crystal, symmetry, system, functional, remark, result, measured
cesium calcium phosphate (CsCaPO4), #159, -, "r2SCAN+U, scaled to measurement", -, Mn²⁺ luminescence energy from r2SCAN+U 2.53 eV, -
fergusonite lanthanum niobate, -, -, DD-r2SCANH with spin-orbit coupling, -, computed bandgap energy 6.3 eV, "optical gap = 4.35 eV (from a fit that allows for excitons, at an unstated temperature, by diffuse reflectance, on a powder)"
LiY2BCl2, #164, -, r2SCAN meta-GGA, -, magnetic moment 0.0 μB/atom, -
calcium in AlN, -, -, "HSE06 level and multiphonon plus radiative capture, with detailed balance", -, DLTS T_max 607 K, -
cadmium(II) chloride (CdCl2), #141, -, HSE06 hybrid DFT, -, computed bandgap energy 4.4 eV, "CdCl2 (R-3m): band gap = 6.4 eV (single crystal, near-normal-incidence reflectance)"
"Si wafer with 1×10¹⁸ atoms/cm³ B in the bulk and 1×10²¹ atoms/cm³ P initially in the top 20 nm after a 1170 °C, 0.001 s drive-in", -, -, our DFT code (PBEsol), -, extent of dopant drive-in 2.36 nm; Rsh 246 Ω/sq; junction abruptness 0.353 nm/decade; active dopant concentration at zero depth 34.4 10¹⁹ cm⁻³, -
Cs2Zr11NbTe8, P4mm, -, r2SCAN meta-GGA, -, magnetic moment 0.0 μB/atom, -
YTiO3I, #12, -, r2SCAN meta-GGA, -, computed bandgap energy 2.1 eV, -
LaPd3, P63/mmc, -, r2SCAN meta-GGA, -, formation enthalpy -0.8 eV/atom, -
Pr3Lu2Pt3, #193, H interstitial (H(i)), r2SCAN meta-GGA, 4f moments left out, E_bind (single H interstitial) 1.00 eV; change in cell volume induced by one extra hydrogen atom -1.6 Å³; change in total magnetic moment of the cell on adding one H atom 0.00 Bohr magnetons, -
"SiO2: α-quartz with 1 B and 2 N added, and 1 O and 1 Si removed, structure 9ff429", -, -, r2SCAN meta-GGA, -, total energy change from the initial state -2.66 eV, -
"GaSb with 20% GaAs, doped with 10^18.2 cm⁻³ Zn, grown at 450 °C with anion share 0.3", -, -, HSE (33% exact exchange) defect energies in mass action, "in holes, at the solubility limit", doping limit in cm⁻³ (log10) 19.90, -
YAuSe2, Pnma, -, r2SCAN+rVV10, -, density 6.97 g/cm^3; cohesive energy 4.70 eV/atom, -
"GaAs, doped with 10^17.44 cm⁻³ Zn, grown at 600 °C with anion share 0.4 and 10^−4 bar of hydrogen, annealed at 600 °C", -, -, VASP (PBEsol), an upper limit, decimal logarithm of the compensation charge density in cm⁻³ 12, -
Sr3H2(BH4)2F2, #9, -, r2SCAN meta-GGA, -, atomic volume 11 Å³ per atom, -
NpO3F, #71, -, HSE06 hybrid DFT, -, computed lowest direct bandgap 2.89 eV, -